We ran HSE on monoclinic AgAu3In (space group C2/c, no. 15) and found that its theoretical electronic band gap is 0.0 eV. We ran GGA-PBEsol on tetragonal Zr2AgAl2(100) surface (space group P4/mbm, no. 127) (16.6 Å slab) and found that its theoretical electronic band gap is 0.0 eV. When YNi2Al2 (space group I4/mmm) is calculated with optPBE-vdW, the theoretical electronic band gap is 0.0 eV. We ran HSE on rhombohedral CaAu2Al(11-20) surface (space group R-3m, no. 166) (6.7 Å slab) and found that its theoretical electronic band gap is 0.0 eV. We ran MS-PBEl on orthorhombic LaPtAl(001) surface (space group Pnma, no. 62) (7.8 Å slab) and found that its theoretical electronic band gap is 0.0 eV. We ran HSE on rhombohedral CoCu(11-20) surface (space group R-3m, no. 166) (6.2 Å slab) and found that its theoretical electronic band gap is 0.0 eV. We ran evGW@r2SCAN on monoclinic TeSe3O8 (space group Pm, no. 6) and found that its theoretical electronic band gap is 5.7 eV. We ran HSE on trigonal Sc3UCo6Ge2 (space group P3m1, no. 156) and found that its theoretical electronic band gap is 0.0 eV. When orthorhombic VW5Mo6(001) surface (space group Immm, no. 71) (13.3 Å slab) is calculated with r2SCAN+SOC, the theoretical electronic band gap is 0.0 eV. When the (111) surface of Rb2ReCl6 (space group Fm-3m) (23.0 Å film) is calculated with HSE (remark: not the ground state), the theoretical electronic band gap is 3.0 eV. When tetragonal Mg2ZnN2(100) surface (space group I4/mmm, no. 139) (4.7 Å slab) is calculated with HSE, the theoretical electronic band gap is 0.0 eV. We ran HSE on monoclinic InGaP2(010) surface (space group Cm, no. 8) (10.0 Å slab) and found that its theoretical electronic band gap is 1.7 eV. Experimentally, bulk In0.5Ga0.5P (alloy) has a band gap of 1.99 eV (13 K, direct). We ran HSE on tetragonal Mg2SnSiAs4(100) surface (space group I-4, no. 82) (12.0 Å slab) and found that its theoretical electronic band gap is 1.5 eV. When rhombohedral Pt3Ag(11-20) surface (space group R-3m, no. 166) (4.1 Å slab) is calculated with HSE, the theoretical electronic band gap is 0.0 eV. We ran HSE on triclinic Zn2Sn2NAs3 (space group P1, no. 1) and found that its theoretical electronic band gap is 0.3 eV. We ran r2SCAN+D4 on tetragonal MgCd4O5(110) surface (space group I4/mmm, no. 139) (9.3 Å slab) and found that its theoretical electronic band gap is 0.5 eV. When the (11-20) surface of Ta3NbC2N2 (space group P-6m2) (4.5 Å film) is calculated with PBEsol+DMFT, the theoretical electronic band gap is 0.0 eV. We ran HSE12 on a freestanding sheet of monoclinic InGaSe3 (space group P2_1/m, no. 11) (3-layer) and found that its theoretical electronic band gap is 2.1 eV. When a (110) film of Sr2MgAu (about 8 Å thick (on the ordered crystal's own axes)) is calculated with HSE, the theoretical electronic band gap is 0.0 eV. When the (100) surface of Ru5Rh (space group C2/m) (4.7 Å film) is calculated with GGA-PBEsol, the theoretical electronic band gap is 0.0 eV. When NbS3-I (space group P-1) is calculated with r2SCAN+D3(BJ), the theoretical electronic band gap is 0.4 eV. In the lab, it shows a band gap of 1.0 eV (photoconduction edge). When tetragonal Ti2NbCN2(110) surface (space group I4mm, no. 107) (10.7 Å slab) is calculated with HSE, the theoretical electronic band gap is 0.0 eV. We ran r2SCAN+D3(BJ) on orthorhombic BaSbO2Cl(100) surface (space group Cmcm, no. 63) (11.6 Å slab) and found that its theoretical electronic band gap is 2.3 eV. We ran HISS on monoclinic KNaTl2O2(010) surface (space group Cm, no. 8) (3.5 Å slab) and found that its theoretical electronic band gap is 2.7 eV. When the (100) surface of Ta3Mo5 (space group I4mm) (9.0 Å film) is calculated with HSE, the theoretical electronic band gap is 0.0 eV. When orthorhombic HfZrTaWSi2 (space group Pmn2_1, no. 31) is calculated with GGA-PBEsol, the theoretical electronic band gap is 0.0 eV. We ran HSEsol on hexagonal GdAgSi (space group P-62m, no. 189) and found that its theoretical electronic band gap is 0.0 eV. When cubic HfCoNiZn (space group F-43m, no. 216) is calculated with HSE, the theoretical electronic band gap is 0.0 eV. We ran r²SCAN on the (010) surface of LuH2O2Cl (space group P21/m) (6.9 Å film) and found that its theoretical electronic band gap is 5.2 eV. When orthorhombic Sc2Fe4SiGeC2 (space group Amm2, no. 38) is calculated with GGA-PBEsol, the theoretical electronic band gap is 0.0 eV. When tetragonal CoPtNi2 (space group P4mm, no. 99) is calculated with HSEsol, the theoretical electronic band gap is 0.0 eV. We ran mBEEF on Y2FeRu3As2P2 (space group C2) and found that its theoretical electronic band gap is 0.0 eV.